formula	symmetry	case	method	remark	result	experiment
LaZn2Al2	P4/mmm, no. 123	-	PBEsol	-	bulk modulus 82 GPa	-
CdHgZn2Se4	P3m1, no. 156	+6.75% shear strain between [11-20] and [1-100]	Stillinger-Weber (force field)	-	lowest Γ-point phonon frequency excluding acoustic modes (imaginary reported as negative) 40.35 cm^-1	-
Ag4Au2TaNbS8	P-4m2, no. 115	-3% biaxial strain in the (001) plane	SevenNet-0+D3(BJ) (machine-learned potential)	without LO-TO splitting	highest-frequency Γ mode without LO–TO splitting 361 cm^-1	-
hexagonal Mn3Ge	P63/mmc, no. 194	-2.4% biaxial strain in the (11-20) plane	PBEsol	without LO-TO splitting	highest-frequency Γ mode without LO–TO splitting 330 cm^-1	-
TaIrGe	F-43m, no. 216	+2% biaxial strain in the (110) plane, other dimensions held	SCAN+rVV10	-	elastic strain energy 21.91 meV/atom; average in-plane stress (tensile positive) 9.798 GPa	-
KRbNa2ZrTe4	P2, no. 3	-	r2SCAN	-	enthalpy of formation -1.15 eV per atom	-
aluminum orthovanadate (AlVO4)	Cmcm, no. 63	-	PET-OMAD-S (machine-learned potential)	without LO-TO splitting	highest-frequency Γ mode without LO–TO splitting 971 cm^-1	-
B4AsSb3	R3m, no. 160	-	HSE06	-	volume per atom 16.8 A^3/atom	-
WZ indium(III) phosphide	-	+1% uniaxial strain along [1-100]	r2SCAN	-	unit-cell parameter a 4.196 Å; unit-cell parameter c 6.832 Å; density 4.681 g/cm³; average nearest-neighbor distance 2.558 Å; minimum first-shell coordination distance d_min of P 2.558 Å; longest P bond length in the first coordination shell 2.564 Å	InP (P63mc): a = 4.142, c = 6.801 Å (nanostructure, X-ray diffraction); unstrained InP (zincblende, F-43m): density 4810 kg/m³, or 4.81 g/cm³ (298 K)
CsTlK2I4	P2/m	-	WC	doubtful	direction-averaged hole mass m_h (harmonic mean) 2.418 m_e	-
CoPt5	P4/mmm, no. 123	-	EAM (force field)	-	elastic constant C44 86.25 GPa; ν_H 0.383; longitudinal wave velocity of the polycrystalline aggregate 4.241 km s⁻¹; polycrystalline transverse sound velocity 1.844 km s⁻¹; elastic Debye temperature θ_D 255.3 K	-
molybdenum hemicarbide (Mo2C)	R-3m, no. 166	-	GAM	-	lowest Γ-point phonon frequency excluding acoustic modes (imaginary reported as negative) 171.7 cm^-1	-
Cu2In	R3m, no. 160	-	r2SCAN+D3(BJ)-ATM	-	Drude plasma energy ħω_p averaged over directions 7.968 eV; intraband plasma energy for polarisation parallel to the basal plane 7.767 eV; ħω_p,c 8.354 eV; mean ρ_0 × λ over crystal directions 9.015 10⁻¹⁶ Ω m²; (ρλ)_ab 9.136 10⁻¹⁶ Ω m²; ρ_0 × λ (∥ c) 8.784 10⁻¹⁶ Ω m²	-
Sc3InO	Pm-3m, no. 221	-	HSE06	doubtful: it includes the strain energy of another functional's geometry	enthalpy of formation -1.52 eV per atom	-
sphene (calcium titanosilicate)	C2/c, no. 15	-	MACE-MPA-0 (machine-learned potential)	-	volume per atom 11.9 A^3/atom	volume 11.45 Å³/atom (diffraction)
CrB-type SrSi	Cmcm	-	r2SCAN	-	electronic DOS in a window of about ±0.4 eV centered on the Fermi energy 0.358 states/eV per atom; Hill shear modulus 34.04 GPa; Hill-averaged Young's modulus 82.31 GPa; frequency of the highest optical mode at Γ in the computed cell 342.6 cm^-1; ν_H 0.209; longitudinal wave velocity of the polycrystalline aggregate 5.163 km s⁻¹	-
In4Se3S	R3m, no. 160	+0.5% uniaxial strain along [11-20]	rVV10	-	lowest Γ-point phonon frequency excluding acoustic modes (imaginary reported as negative) 19.52 cm^-1	-
CdZn3Se4	R3m, no. 160	-	r2SCAN	-	density 5.362 g/cm³; average nearest-neighbor distance 2.472 Å; unit-cell parameter a 4.076 Å; unit-cell parameter c 40.31 Å; average Se-site bond length (4 nearest neighbors) 2.507 Å	-
LiZrSe2	P-3m1	+1.5% uniaxial strain along [0001]	r2SCAN	-	lowest Γ-point phonon frequency excluding acoustic modes (imaginary reported as negative) 141.6 cm^-1	-
VPt2Al	Fm-3m, no. 225	-	PET-OMat-S (machine-learned potential)	-	lowest Γ-point phonon frequency excluding acoustic modes (imaginary reported as negative) -27.66 cm^-1	-
V3Mo5	P4/mmm, no. 123	-0.5% biaxial strain in the (001) plane	HSE06	-	electronic DOS in a window of about ±0.2 eV centered on the Fermi energy 0.453 states/eV per atom; elastic strain energy 1.093 meV/atom; average in-plane stress (tensile positive) -2.709 GPa	-
carborundum (SiC)	P3m1, no. 156	+3% uniaxial strain along [11-20], other dimensions held	PBEsol	-	lowest Γ-point phonon frequency excluding acoustic modes (imaginary reported as negative) 161.2 cm^-1	-
titanium orthosilicate (TiSiO4)	Cmmm, no. 65	-	BLYP	-	direction-averaged hole mass m_h (harmonic mean) 1.970 m_e	-
Sn3Pt2S8Se2	P3m1, no. 156	-1.5% uniaxial strain along [11-20], other dimensions held	rVV10	without LO-TO splitting	highest-frequency Γ mode without LO–TO splitting 336 cm^-1	-